Simulation summary

We ran DFT (r2SCAN) on the (101) surface of Ti4Fe5Ga (P4/mmm) (5.7 Å film) (remark: doubtful) and found that its net spin moment is 0.65 μ_B/atom. When a Rh_{Mg} (q = 0) center in Mg1 Rh5 Ta4 (#123) (40-atom cell, from the pure elements) is calculated with TM (remark: doubtful: it includes the strain energy of another functional's geometry), the E_f is 1.48 eV. When Fe4 Ga4 Y3 (#121) is calculated with DFT-LDA, the density of states within about 0.4 eV of the Fermi energy is 0.997 states/eV per atom, the degree of spin polarisation around EF is -30.80 % and the maximum site-projected spin moment is 1.725 μB. When In2 Mg7 (#162) is calculated with WC (remark: doubtful), the density of states within about 0.2 eV of the Fermi energy is 0.323 states/eV per atom. As measured, Ni2Si (P63/mmc) has a volume of 10.51 Å³/atom (diffraction). When Ni2Si (P4/nmm) is calculated with MACE-MPA-0 (machine-learned potential), the atomic volume is 11.5 Å³/atom. When Ag2 La1 Mg1 (#194) is calculated with WC, the density of states within about 0.4 eV of the Fermi energy is 0.720 states/eV per atom. When Ag1 B1 Hg2 Se4(100) surface (#82) (8.6 Å film) is calculated with hybrid DFT (HSE06), the conduction band minimum below the vacuum level is 4.00 eV. We ran DFT (PBEsol) on Ge2 Nb2 Ta1(101) surface (#127) (9.4 Å film) and found that its work function φ is 4.03 eV. We ran DFT-LDA on As substituting for Se (site 1 of 2) in SrCa5Se6 (C2/m) (1 in 18) (remark: doubtful: the moment doesn't fit the electron count, so bands are partly filled on this k-mesh) and found that its total spin moment per cell is 0.760 μB and its maximum site-projected spin moment is 0.201 μB. When a W_{Sc} center (next to 2 As, 3 Sb and 1 Te) in As1 Sb2 Sc4 Te1 (#10) (1 in 16) is calculated with DFT (r2SCAN), the cell parameter a is 7.048 Å, the b-axis lattice constant is 4.062 Å, the c-axis lattice parameter is 7.042 Å, the mean dopant–neighbour distance over the 6 closest atoms is 2.818 Å and the relative change in volume per atom is -1.404 %. When Al substituting for In (next to 2 As, 1 P and 1 Sb) in In8PAs6Sb (Fmm2) (1 in 16) is calculated with DFT (r2SCAN), the ΔE_sub is -0.38 eV. We ran BEEF-vdW on C1 Hf2 Zn1 (#11) and found that its density of states within about 0.4 eV of the Fermi energy is 0.425 states/eV per atom. When Zr substituting for Sn in δ-AuSn (P63/mmc) (1 in 16) is calculated with HISS, the density of states within about 0.4 eV of the Fermi energy is 0.324 states/eV per atom. We ran DFT (r2SCAN) on Ca3STe2 (P63/mmc) and found that its atomic volume is 29.4 Å³/atom. We ran DFT (r2SCAN) on Au1 Ir1 Nb6 (#200) and found that its heat of formation is -0.31 eV atom⁻¹. When an As_{Te} center (site 2 of 3) in Hg1 In4 Te3 (#13) (1 in 12) is calculated with r2SCAN+SOC (remark: doubtful: it includes the strain energy of another functional's geometry), the ΔE_sub is 0.59 eV. When Ga substituting for Mg (10-fold site) in Mg4AuSn (R-3m) (1 in 16) is calculated with hybrid DFT (HSE06), the density of states within about 0.4 eV of the Fermi energy is 0.317 states/eV per atom. When Bi2 Sb2 Se1 Te5 (#44) is calculated with DFT (r2SCAN), the average nearest-neighbor distance around Bi (CN = 6) is 3.155 Å. We ran DFT (PBEsol) on a V_{La} (q = 0) center in La1 Ni4 Zn2 (#139) (28-atom cell, from the pure elements) and found that its E_f is 3.90 eV. We ran DFT (r2SCAN) on a S_{Se} (q = 0) center in Pt1 S3 Se1 Sn1 (#12) (48-atom cell, from the pure elements) and found that its E_f is -0.03 eV. We ran DFT (PBEsol) on Cs1 O6 Te2 (#227) and found that its density of states within about 0.4 eV of the Fermi energy is 0.068 states/eV per atom. We ran DFT (PBEsol) on Cu2 F7 K3 (#139) and found that its density of states within about 0.4 eV of the Fermi energy is 0.264 states/eV per atom, its degree of spin polarisation around EF is -33.26 % and its maximum site-projected spin moment is 0.693 μB. We ran DFT-LDA on Ag4 Cu1(100) surface (#63) (5.9 Å film) and found that its density of states within about 0.2 eV of the Fermi energy is 0.314 states/eV per atom. When Sr2SbBr (I41/amd) is calculated with GLLB-SC, the computed bandgap energy is 2.49 eV.